First-principles data

fct iron platinum, P = 20 GPa by DFT (PBE) -> a 2.655 angstrom, cell parameter along the c axis 3.665 angstrom, crystallographic density D$_{x}$ 16.13 g/cm3, average nearest-neighbor distance ⟨d$_{NN}$⟩ 2.623 angstrom, smallest first-neighbour distance of iron 2.623 angstrom, distance from iron to the furthest atom in its first coordination sphere 2.655 angstrom; vs lab value: FePt (P4/mmm) at ambient pressure: a = 2.722, c = 3.7 Å (diffraction); FePt (tetraferroplatinum, tetragonal, P4/mmm) at ambient pressure: density = 15.16 g/cm³